DFT results

compound & space group & system & expt. & method & remark & result \\
\hline
CuOsO$_4$ & Cmmm & - & - & r2SCAN & with most of the surface rearranged & ⟨γ⟩_Wulff 0.61 J/m²; proportion of the equilibrium particle surface occupied by the dominant facet type 79 %; flatness of the crystal's equilibrium form 1.47; elongation of the equilibrium morphology 1.1; particle sphericity from the Wulff construction 0.85; ΔE$_f$ (5 nm particle) -0.927 eV per atom \\
V$_3$Au & P4/nmm & - & - & r2SCAN & - & theoretical density 9.95 g/cm³; E$_{coh}$ 4.44 eV per atom; N(E$_F$) 0.875 per eV per atom \\
rocksalt RbF & Fm-3m & - & band gap = 10.3 eV & r2SCAN & - & computed direct band gap 6.47 eV \\
Zn$_3$CrO$_6$ & P-42$_1$m & - & - & r²SCAN+rVV10 & - & theoretical density 4.45 g/cm³; E$_{coh}$ 4.24 eV per atom \\
Ba$_2$Ti$_4$O$_7$N & I4/mmm & - & - & r2SCAN & - & theoretical density 5.53 g/cm³; energy above the convex hull of competing phases 26 meV atom⁻¹; E$_{coh}$ 6.48 eV per atom; N(E$_F$) 0.17 per eV per atom \\
Zr$_6$GeSb (210) & P-4 & - & - & r2SCAN & - & E$_{vac}$ − E$_F$ 3.64 eV \\
Ca$_4$Cd$_3$ZnHf$_8$O$_{24}$ (001) & P-1 & - & - & the study of adsorption in HSE06 (starting from r²SCAN's structures) & - & HSE06-calculated fluorine adsorption energy ΔE_F 2.47 eV \\
KGdF$_4$ & Pnma & - & - & r2SCAN & the magnetic order is undecided & largest atom-resolved magnetic moment 6.86 Bohr magnetons; spontaneous magnetization 0.95 T; energetic preference for ferromagnetism over the lowest-lying alternative ordering 0.0 meV per magnetic atom \\
PbBe2Si2O7 & Pmn21 & - & - & G0W0@r²SCAN (with r²SCAN's spin-orbit coupling added) & - & computed minimum direct band gap (G0W0+SOC) 6.48 eV; computed energy of the minimum direct gap above E$_g$ in G₀W₀ with SO coupling 0.36 eV \\
TbGeSe$_3$ & R-3 & - & - & r²SCAN+D4 & - & shear modulus μ 16 GPa; modulus of elasticity in tension 39 GPa \\
GdAgMg$_8$Hg$_{22}$Te$_{32}$ & Cm & - & - & r²SCAN+rVV10 & - & shear modulus μ 13 GPa; modulus of elasticity in tension 35 GPa \\
RbPb$_{26}$Se$_{26}$F & Fm-3m & - & - & r2SCAN & - & bulk elastic modulus 48 GPa \\
CaPoO$_3$ & Pna2$_1$ & - & - & r2SCAN & - & bulk elastic modulus 68 GPa \\
TiV2C2 & Immm & - & - & r2SCAN & - & formation enthalpy -0.73 eV per atom \\
AcNiC$_2$ & P4/nmm & - & - & r2SCAN & - & formation enthalpy 0.02 eV per atom \\
NaNi$_2$Ge$_2$ & I-42m & - & - & r2SCAN & - & magnetic moment 0.00 μ_B/atom \\
Ca$_2$HfO$_4$ & Pbca & - & - & a hybrid's calculation of manganese's light (HSE06 ΔSCF on r²SCAN+U's structure, scaled to measurement) & - & E$_{em}$(Mn²⁺) 2.09 eV \\
SmCoGa$_5$ (113) & P4/mmm & nonmagnetic calculation & - & r2SCAN & - & surface energy 1.23 J/m² \\
BiSbSeS$_2$ & Pnma & - & - & the study of doping limits (r²SCAN+rVV10, against HSE06's band edges) & - & lowest Fermi level attainable by p-type doping, referenced to the VBM 0.48 eV; E$_C$ − E$_F$ at the n-type doping limit 0.20 eV \\
Zn4WN4Te & I-4 & - & - & DD-RSH-CAM with spin-orbit coupling & - & computed bandgap energy 2.84 eV \\
NaAg$_2$MgZnGa$_3$S$_8$ & P2 & - & - & r2SCAN & - & V/N 21.9 Å^3/atom \\
Ti$_3$NiSi$_3$ & C2/m & - & - & r2SCAN & - & bulk elastic modulus 165 GPa \\
Ti2VO6 & P42/mnm & - & - & r²SCAN+U+rVV10 & - & computed direct band gap 1.33 eV \\
Ca$_3$Au$_2$Se$_2$ & P-3m1 & - & - & r2SCAN & - & V/N 26.0 Å^3/atom \\
Mg$_7$Ti$_{10}$N$_{18}$ & C2 & - & - & r2SCAN & - & bulk elastic modulus 203 GPa \\
ordered Mg$_{0.5}$Zn$_{0.5}$S (001) & P-4m2 & - & - & r2SCAN & - & surface energy 0.73 J/m² \\
Zr$_5$CTe$_3$ & Cmmm & - & - & PBEsol & - & formation enthalpy -0.75 eV per atom \\
KBa$_2$BiI$_2$ & P4/mmm & neutral I vacancy (V$_{\mathrm{I}}$) & - & r²SCAN+rVV10 & - & change in net magnetic moment per vacancy 0.00 Bohr magnetons \\
Bi$_8$InSe$_{12}$ & P-3m1 & - & - & r²SCAN+rVV10 & - & V/N 30.0 Å^3/atom \\
CsCuSc$_2$S$_4$ & P2/m & - & - & r²SCAN+rVV10 & - & V/N 21.6 Å^3/atom \\
HfZrAl2C2N2 & R-3m & - & - & r2SCAN & - & magnetic moment 0.00 μ_B/atom \\
VBO$_4$ & I-4 & - & - & PBEsol & - & theoretical density 2.32 g/cm³; energy above the convex hull of competing phases -8 meV atom⁻¹ \\